DFT results

orthorhombic GaIrCa2C6 (Pmmm, #47) / r²SCAN / crystal density 4.98 g/cc / E_hull (compound itself excluded from the hull) 26 meV atom⁻¹ / cohesion energy 6.25 eV atom⁻¹ / DOS at the Fermi level 0.31 per eV per atom
CH3/H/SH-terminated Si(111) (1:1:1) at a strain of +1% / PBEsol / energy change upon grafting -0.0426 eV per site
rhombohedral V4Ca7O17 (R-3m, #166) / r²SCAN / crystal density 3.18 g/cc / E_hull (compound itself excluded from the hull) 79 meV atom⁻¹ / cohesion energy 5.93 eV atom⁻¹
LaNiSb2 (P4/nmm) / r2SCAN+rVV10 / crystal density 7.54 g/cc / E_hull (compound itself excluded from the hull) 36 meV atom⁻¹ / cohesion energy 4.54 eV atom⁻¹ / DOS at the Fermi level 0.65 per eV per atom
Sb in Ag at 201 °C and +1 GPa / PBEsol (remark: positive pressure is hydrostatic tension) / binding energy of the vacancy–solute complex 0.217 eV / impurity–vacancy exchange barrier 0.499 eV / solute relaxation volume Ω_rel 6.74 Å3
orthorhombic PtZrGe (Pnma, #62) / r²SCAN / magnetic moment 0.00 Bohr magnetons per atom
AlZr3C2 MAX phase (P63/mmc, #194) / PBE / formation energy per atom -0.76 eV atom⁻¹
hexagonal NbSnS2 (P63/mmc, #194) / r²SCAN / crystal density 5.41 g/cc / cohesion energy 4.89 eV atom⁻¹ / DOS at the Fermi level 0.281 per eV per atom; vs experiment: density 5.51 g/cm³ (X-ray density, X-ray powder diffraction)
orthorhombic BaSbO2Cl (Cmcm, #63) / r²SCAN / crystal density 5.15 g/cc / E_hull (compound itself excluded from the hull) -49 meV atom⁻¹ / cohesion energy 4.64 eV atom⁻¹
monoclinic Sr4PNI2 (P2/m, #10) / r²SCAN / V/N 31.0 Å3/atom
ilmenite SnZnO3 / HSE06 / calculated band gap 3.40 eV; vs experiment: band gap 3.7 eV (powder, optical absorption)
orthorhombic BeZnSe2 (Pna21, #33) / r2SCAN+rVV10 / V/N 19.6 Å3/atom